Computed values

LDA gives monoclinic BaCuB2O5 (C2, no. 5) (remark: of the electrons alone, at long wavelengths) an optical index n of 2.11 and a birefringence magnitude of 0.602.
r²SCAN predicts that rhombohedral PrAlO3 (crystal structure from r2SCAN with D4 dispersion) (remark: of the electrons alone, at long wavelengths) has an optical index n of 2.07 and a birefringence magnitude of 0.0210.
PBE+D3 predicts that phenakite (Be2SiO4) (remark: of the electrons alone, at long wavelengths) has an optical index n of 1.70 and a birefringence magnitude of 0.0158. Experimentally, it has a refractive index of 1.65 (phenakite, at 589 nm) and a size of the birefringence of 0.016 (phenakite, single crystal, at 589 nm).
LDA gives Ba3V4O13 (C2/c) (remark: of the electrons alone, at long wavelengths) an optical index n of 1.92 and a birefringence magnitude of 0.0621.
r²SCAN predicts that orthorhombic BiMg2VO6 (Pnma, no. 62) (crystal structure from r2SCAN with D4 dispersion) (remark: of the electrons alone, at long wavelengths) has an optical index n of 1.95 and a birefringence magnitude of 0.144.
r²SCAN predicts that BaGa2Ge2O8 (P21/c) (remark: of the electrons alone, at long wavelengths) has an optical index n of 1.70 and a birefringence magnitude of 0.0224.
LDA gives CsCl-type CsBr (remark: of the electrons alone, at long wavelengths) an optical index n of 1.84 and a birefringence magnitude of 0.000. Measurements on CsBr (Pm-3m) find a refractive index of 1.6984 (at 589.3 nm).
r²SCAN gives Ca2AlTaO6 (P21/c) (on the r2SCAN+D4 structure) (remark: of the electrons alone, at long wavelengths) an optical index n of 2.00 and a birefringence magnitude of 0.0146.
RPBE predicts that spinel CdIn2S4 (remark: of the electrons alone, at long wavelengths) has an optical index n of 2.68 and a birefringence magnitude of 0.000. Experiment gives CdIn2S4 (Fd-3m) a refractive index of 2.55.
HSE06 predicts that rocksalt KBr (remark: of the electrons alone, at long wavelengths) has an optical index n of 1.55 and a birefringence magnitude of 0.000. In experiments on KBr (Fm-3m), the refractive index is 1.56 (at 632 nm).
HSEsol predicts that rhombohedral Sb2Te3 (R-3m) (remark: of the electrons alone, at long wavelengths) has an optical index n of 6.13 and a birefringence magnitude of 1.51. In experiments on it, the refractive index is 9 (trigonal).
r²SCAN gives rocksalt SrO (Fm-3m, no. 225) (remark: of the electrons alone, at long wavelengths) an optical index n of 1.88 and a birefringence magnitude of 0.000. When it is measured, the refractive index is 1.87 (average index).
r2SCAN+D3 gives orthorhombic I (remark: of the electrons alone, at long wavelengths) an optical index n of 3.19 and a birefringence magnitude of 2.52. In experiments on it, the refractive index is 3.34 (at 1800 nm).
PBE0 predicts that zinc-blende ZnS (F-43m) (remark: of the electrons alone, at long wavelengths) has an optical index n of 2.26 and a birefringence magnitude of 0.000. As measured, it has a refractive index of 2.35 (cubic, at 633 nm, bulk). As measured, ZnS (wurtzite, P63mc) has a size of the birefringence of 0.02.
r²SCAN predicts that Bi4Si3O12 (I-43d) (on the r2SCAN+rVV10 structure) (remark: of the electrons alone, at long wavelengths) has an optical index n of 2.00 and a birefringence magnitude of 0.000. When it is measured, the refractive index is 2.06 (single crystal).
PBEsol predicts that perovskite NdScO3 (remark: of the electrons alone, at long wavelengths) has an optical index n of 2.23 and a birefringence magnitude of 0.0615. In the lab, NdScO3 (Pnma) shows a refractive index of 2.15 (film, ellipsometry at 400 nm).
r²SCAN predicts that geikielite (MgTiO3) (R-3, no. 148) (remark: of the electrons alone, at long wavelengths) has an optical index n of 2.09 and a birefringence magnitude of 0.271. Experiment gives MgTiO3 (R-3) a refractive index of 2.19 (geikielite (hexagonal), mean index).
r2SCAN with independent particles and G0W0's gap, at long wavelengths predicts that Sr2CuO2Cl2 (I4/mmm) (on the r2SCAN structure) has an optical index n of 2.12 and a birefringence magnitude of 0.368.
HSE06 predicts that rhombohedral KIO3 (R3m) (remark: of the electrons alone, at long wavelengths) has an optical index n of 1.74 and a birefringence magnitude of 0.122. In the lab, KIO3 (triclinic, P1) shows a refractive index of 1.832 (single crystal, at 500 nm, greatest principal value).
HSEsol gives Ni3(BO3)2 (Pnnm) (remark: of the electrons alone, at long wavelengths) an optical index n of 1.92 and a birefringence magnitude of 0.0573.
r2SCAN0 predicts that gamma-CuBr (F-43m) (remark: of the electrons alone, at long wavelengths) has an optical index n of 1.99 and a birefringence magnitude of 0.000. In the lab, it shows a refractive index of 2.16 (zincblende, single crystal, at 535 nm, 298 K).
r2SCAN with independent particles and r2SCAN's gap, at long wavelengths gives GaN (single point on the r2SCAN geometry) an optical index n of 2.32 and a birefringence magnitude of 0.0298. In experiments on it, the refractive index is 2.33.
r2SCAN0 gives scheelite-type BaWO4 (I41/a) (remark: of the electrons alone, at long wavelengths) an optical index n of 1.75 and a birefringence magnitude of 0.00183. When it is measured, the refractive index is 1.84.
r2SCAN+rVV10 with independent particles and HSE06's gap predicts that chalcopyrite CdGeAs2 (I-42d) (on the r2SCAN+rVV10 structure) (remark: at long wavelengths) has an optical index n of 3.64 and a birefringence magnitude of 0.109. Experimentally, it has a refractive index of 3.4 (single crystal, 298 K, zero-frequency limit, electronic part only) and a size of the birefringence of 0.1 (chalcopyrite, single crystal).
r²SCAN gives InI (Cmcm) (on the r2SCAN+rVV10 structure) (remark: of the electrons alone, at long wavelengths) an optical index n of 3.02 and a birefringence magnitude of 0.269.
r²SCAN gives aeschynite-type CaTa2O6 (crystal structure from r2SCAN with D4 dispersion) (remark: of the electrons alone, at long wavelengths) an optical index n of 2.14 and a birefringence magnitude of 0.181.
r2SCAN with independent particles and r2SCAN's gap, at long wavelengths predicts that 3C-SiC (single point on the r2SCAN geometry) has an optical index n of 2.56 and a birefringence magnitude of 0.000. As measured, it has a refractive index of 2.65 (cubic, at 589 nm). As measured, SiC (phase not stated) has a size of the birefringence of 0.043 (single crystal, at 589 nm).
r²SCAN gives CdGeP2 chalcopyrite (crystal structure from r2SCAN with D4 dispersion) (remark: of the electrons alone, at long wavelengths) an optical index n of 3.28 and a birefringence magnitude of 0.0209. Experiment gives CdGeP2 (I-42d) a refractive index of 3.15 (chalcopyrite, at 10600 nm) and a size of the birefringence of 0.0135 (at 2100 nm, optically positive, prism).
r2SCAN+D3 predicts that chalcopyrite CdSiAs2 (remark: of the electrons alone, at long wavelengths) has an optical index n of 3.35 and a birefringence magnitude of 0.0182.
PBE predicts that rutile MnF2 (P42/mnm) (remark: of the electrons alone, at long wavelengths) has an optical index n of 1.69 and a birefringence magnitude of 0.00398. In experiments on it, the refractive index is 1.476 (rutile, single crystal) and the size of the birefringence is 0.029 (at 632 nm).
HSEsol gives cubic Bi12GeO20 (I23, no. 197) (remark: of the electrons alone, at long wavelengths) an optical index n of 2.33 and a birefringence magnitude of 0.000. As measured, it has a refractive index of 2.55.
RPBE gives livingstonite (HgSb4S8) (remark: it relaxed far from the starting structure; of the electrons alone, at long wavelengths) an optical index n of 2.00 and a birefringence magnitude of 0.601.